Q: What does PET-OMat-S (machine-learned potential) give for CoNi2Ti6W3 (space group #65)?
A: The cell volume per atom is 14.8 A^3/atom.

Task: estimate the WC result for CaSSeSn (space group #119).
Answer: cell volume per atom 24.6 A^3/atom

Task: estimate the DFT (PBEsol) result for HfTi4N5 (space group I4/mmm).
Answer: cell volume per atom 9.8 A^3/atom

Task: estimate the EAM (force field) result for AuCu3 (space group #139).
Answer: cell volume per atom 13.0 A^3/atom
When AuCu3 (Pm-3m) is measured, the volume is 13.08 Å³/atom (diffraction).

Task: estimate the hybrid DFT (HSE06) result for Na3Ba3PBi2 (space group P-62m).
Answer: cell volume per atom 34.4 A^3/atom

Q: What does DFT (r2SCAN) give for BiLi9Sb2 (space group #71)?
A: The cell volume per atom is 17.9 A^3/atom.

Q: What does PET-MAD-S 1.6+D3(BJ) (machine-learned potential) give for Hg2MgTe3 (space group #44)?
A: The cell volume per atom is 34.3 A^3/atom.

Task: estimate the MACE-MPA-0 (machine-learned potential) result for TaPd9In2 (space group I4/mmm).
Answer: cell volume per atom 16.2 A^3/atom

Q: What does r²SCAN+SOC give for NbTi2 (space group #139)?
A: The cell volume per atom is 17.4 A^3/atom.

Q: What does PET-MAD-S 1.6 (machine-learned potential) give for Bi4S7Sn (space group #8)?
A: The cell volume per atom is 26.7 A^3/atom.

Q: What does PET-MAD-S 1.6 (machine-learned potential) give for Cu2SnS3 (space group Cm)?
A: The cell volume per atom is 20.0 A^3/atom.
Experiment gives Cu2SnS3 (Cc) a volume of 20.06 Å³/atom (293 K, diffraction).

Task: estimate the Stillinger-Weber (force field) result for ordered ZnSe0.4Te0.6 (space group #44).
Answer: cell volume per atom 26.1 A^3/atom

Q: What does DFT (PBEsol) give for Ga12Sn3Sb6TeS2 (space group Fmm2)?
A: The cell volume per atom is 27.5 A^3/atom.

Task: estimate the rVV10 result for CrS6Ta2 (space group #12).
Answer: cell volume per atom 20.1 A^3/atom

Q: What does DFT (PBEsol) give for As2HfTi2Zr (space group #63)?
A: The cell volume per atom is 17.0 A^3/atom.

Task: estimate the r²SCAN+rVV10 result for Ge2Te3 (space group #162).
Answer: cell volume per atom 29.5 A^3/atom

Task: estimate the PET-OMat-S (machine-learned potential) result for Cu3GaZr2 (space group #69).
Answer: cell volume per atom 16.0 A^3/atom

Q: What does DFT (r2SCAN) give for ordered Cs1.5Rb1.5Bi (space group #156)?
A: The cell volume per atom is 55.1 A^3/atom.

Task: estimate the DFT (r2SCAN) result for Ga2GeSe (space group #122).
Answer: cell volume per atom 23.8 A^3/atom

Task: estimate the HSE12s result for Fe5Pt (space group #2) (remark: doubtful: the cell isn't fully relaxed).
Answer: cell volume per atom 14.1 A^3/atom

Task: estimate the PET-MAD-S 1.6 (machine-learned potential) result for CrKLiO4 (space group #82).
Answer: cell volume per atom 17.2 A^3/atom
Experimentally, CrKLiO4 (Pna21) has a volume of 15.01 Å³/atom (diffraction).

Task: estimate the MACE-MPA-0 (machine-learned potential) result for Ti12Zn3Sn (space group Im-3m).
Answer: cell volume per atom 16.7 A^3/atom

Task: estimate the hybrid DFT (HSE06) result for CoGa5LaNi (space group #44).
Answer: cell volume per atom 16.8 A^3/atom

Task: estimate the DFT (PBEsol) result for Al2AuPt (space group #14) (remark: doubtful: it relaxed to a cell whose proportions differ from the given one's by over 8%).
Answer: cell volume per atom 16.2 A^3/atom